formula & symmetry & case & method & remark & result & expt. \\
\hline
zinc-blende ZnTe & - & +1% (001) biaxial strain & PBEsol & doubtful & mean electronic dielectric constant ε_∞ 9.163 & unstrained ZnTe (sphalerite, F-43m): electronic permittivity = 7.28 \\
B3P2As & Cmc21 & - & PBEsol & doubtful & mean electronic dielectric constant ε_∞ 9.496; direction-averaged n(0) 3.082 & - \\
AlBP2 & P3m1 & - & PBEsol & doubtful & mean electronic dielectric constant ε_∞ 9.923; direction-averaged n(0) 3.150 & - \\
cubic AlAs & - & - & LDA & - & mean electronic dielectric constant ε_∞ 9.476; direction-averaged n(0) 3.078; birefringence n_∥ − n_⊥ relative to the optic axis 0.000 & electronic permittivity = 8.16 (300 K), refractive index = 2.98 (at 870 nm) \\
indium phosphide InP & P63mc & under 10 GPa pressure & LDA & doubtful & mean electronic dielectric constant ε_∞ 9.910 & InP (zincblende, F-43m) at ambient pressure: electronic permittivity = 9.61 (from oscillator fit, infrared reflectance) \\
HfGeO4 & P-4m2 & - & PBE & doubtful & mean electronic dielectric constant ε_∞ 5.879; direction-averaged n(0) 2.425 & - \\
Nb-Co-Sn compound NbCoSn & F-43m & +1.5% (001) biaxial strain & PBEsol & doubtful & mean electronic dielectric constant ε_∞ 24.44; direction-averaged n(0) 4.944 & - \\
low quartz (SiO2) & - & -3% (0001) biaxial strain & LDA & - & mean electronic dielectric constant ε_∞ 2.577; direction-averaged n(0) 1.605; birefringence n_∥ − n_⊥ relative to the optic axis 0.022 & unstrained SiO2 (quartz (amethyst), P3121): size of the birefringence = 0.009 (single crystal); unstrained SiO2 (quartz, P3121): refractive index = 1.553 (at 589.3 nm, 293 K); unstrained SiO2 (α-quartz, P3121): electronic permittivity = 2.4 \\
zinc-blende ZnSe & - & -1.5% (110) biaxial strain & PBEsol & doubtful & mean electronic dielectric constant ε_∞ 7.396; direction-averaged n(0) 2.720 & unstrained ZnSe (F-43m): electronic permittivity = 5.9, refractive index = 2.4 (mean value) \\
H4NF Ih & - & -1% (0001) biaxial strain & PBEsol & - & mean electronic dielectric constant ε_∞ 1.834; direction-averaged n(0) 1.354; birefringence n_∥ − n_⊥ relative to the optic axis 0.003 & unstrained H4NF (solid, P63mc): refractive index = 1.315 (at 589 nm) \\
HfSiC2 & P63mc & +1% (0001) biaxial strain & PBE & doubtful & mean electronic dielectric constant ε_∞ 11.48; direction-averaged n(0) 3.388 & - \\
zinc-blende CdS & F-43m & +1.5% biaxial strain in the (111) plane, other dimensions held & r²SCAN+D3(BJ)-ATM & - & mean electronic dielectric constant ε_∞ 5.505; direction-averaged n(0) 2.346 & unstrained CdS (hawleyite, F-43m): refractive index = 2.5 (at 589 nm); unstrained CdS (zincblende, F-43m): electronic permittivity = 5.27 \\
tin zirconium sulfide Sn2ZrS6 & P-3m1 & fixed Sn2PtS6 cell & PBE+D3(BJ) & doubtful & mean electronic dielectric constant ε_∞ 9.843; direction-averaged n(0) 3.137 & - \\
BN & F-43m & -1.2% uniaxial strain along [110] & PBEsol & - & mean electronic dielectric constant ε_∞ 4.629 & unstrained BN (F-43m): electronic permittivity = 4.5 \\
cesium oxide Cs2O & R-3m & -1.5% uniaxial strain parallel to [1-100] & PBE & doubtful & mean electronic dielectric constant ε_∞ 4.626; direction-averaged n(0) 2.151 & - \\
B1 LiF & - & - & PBEsol & - & mean electronic dielectric constant ε_∞ 2.083; direction-averaged n(0) 1.443; birefringence n_∥ − n_⊥ relative to the optic axis 0.000 & electronic permittivity = 1.92 (rock salt), refractive index = 1.39 (at 580 nm) \\
Al2GaInSc8N12 & P-1 & -4.5% (001) biaxial strain & PBE & doubtful & mean electronic dielectric constant ε_∞ 9.755; direction-averaged n(0) 3.123 & - \\
sodium lithium hydride NaLi2H3 & P-3m1 & +1% uniaxial strain parallel to [11-20] & PBE+D4 & - & mean electronic dielectric constant ε_∞ 3.708 & - \\
w-AlN & - & - & LDA & - & mean electronic dielectric constant ε_∞ 4.473; direction-averaged n(0) 2.115; birefringence n_∥ − n_⊥ relative to the optic axis 0.052 & electronic permittivity = 4.6, refractive index = 2.15 (wurtzite, 300 K, infrared) \\
GaAlN2 & P3m1 & - & PBE & - & mean electronic dielectric constant ε_∞ 5.085; direction-averaged n(0) 2.255; birefringence n_∥ − n_⊥ relative to the optic axis 0.035 & Al0.5Ga0.5N (alloy, P63mc): electronic permittivity = 4.4 (film, in the basal plane, infrared ellipsometry) \\
potassium silver sulfide K5AgS3 & P-62m & -1.5% (0001) biaxial strain & PBEsol & doubtful & mean electronic dielectric constant ε_∞ 4.012; direction-averaged n(0) 2.003 & - \\
rhombohedral KO3I & R3m & - & PBE+D3(BJ) & - & mean electronic dielectric constant ε_∞ 4.068; direction-averaged n(0) 2.017; birefringence n_∥ − n_⊥ relative to the optic axis -0.166 & KO3I (triclinic, P1): refractive index = 1.8317 (single crystal, at 589 nm, middle principal value, 298 K) \\
3C-SiC & - & +1% (001) biaxial strain & PBE+D3(BJ) & - & mean electronic dielectric constant ε_∞ 6.984; direction-averaged n(0) 2.643; birefringence n_∥ − n_⊥ relative to the optic axis -0.013 & unstrained SiC (6-layer polytype, P63mc): size of the birefringence = 0.043 (at 589 nm, Thibault's sodium-light value); unstrained SiC (F-43m): refractive index = 2.5538 (300 K, Cauchy fit); unstrained SiC (zincblende, F-43m): electronic permittivity = 6.48 \\
LiHS & Ama2 & +2.25% [001]/[010] shear strain & PW91 & - & mean electronic dielectric constant ε_∞ 3.189; direction-averaged n(0) 1.786 & - \\